{"compound": "orthorhombic RhAuCu4", "space_group": "Pmmm", "method": "vdW-DF3-opt1", "volume [A^3/atom]": 13}
{"compound": "NbSe2", "space_group": "P63/mmc", "system": "-3% uniaxial strain along [1-100]", "method": "rev-vdW-DF2", "volume [A^3/atom]": 21, "observed": "unstrained NbSe2 (P-6m2): volume = 22.24 Å³/atom (diffraction)"}